CoFeVGe (F-43m), uniaxial strain ε = -2.25% along [111] by DFT-LDA -> net magnetic moment 0.48 μB per atom [expt.: unstrained CoFeVGe (alloy, Im-3m): saturation moment per atom = 0.4481 μB (100 K, magnetization isotherm to 3 T)]